Simulation summary

Crystal & Space group & System & Theory & Remark & Cell volume per atom [Å3/atom] & experimental value \\
\hline
Ag$_{2}$YGaGeO$_{6}$ & C2 & at 3 GPa & GGA-PBEsol & - & 14 & - \\
Ti$_{3}$PtS$_{8}$ & R-3m & +3% biaxial strain in the (0001) plane & r²SCAN+D3(BJ) & - & 20 & - \\
Mn$_{4}$Cu$_{3}$Al & Immm & at 3 GPa & r²SCAN & - & 11 & - \\
TaW$_{7}$ & C2/m & - & r²SCAN & - & 16 & - \\
InBAs$_{2}$ & P3m1 & - & PET-OMat-S (machine-learned potential) & - & 21 & - \\
Tl$_{2}$LiMnH$_{6}$ & P-3m1 & - & GGA-PBEsol & - & 12 & - \\
kesterite Cu$_{2}$ZnSnS$_{4}$ & - & -2.4% uniaxial strain along [110] & HSE06 & - & 20 & unstrained Cu2ZnSnS4 (I-4): volume = 20.02 Å³/atom (293 K, diffraction) \\
TaRh & P2$_{1}$/m & - & GGA-PBEsol & - & 16 & - \\
Cd3Hg3Se2Te4 & Cm & - & r²SCAN & - & 33 & - \\
Mn$_{4}$CuAgGa$_{2}$ & Pm & - & r²SCAN & doubtful: the run may have ended in a false, metastable or unconverged electronic or spin state & 13 & - \\
Cd$_{8}$SeTe$_{7}$ & Fmm2 & - & MACE-MPA-0 (machine-learned potential) & - & 36 & - \\
Be$_{4}$Mg$_{2}$SeTe$_{5}$ & Cm & at 1 GPa & r²SCAN & - & 25 & - \\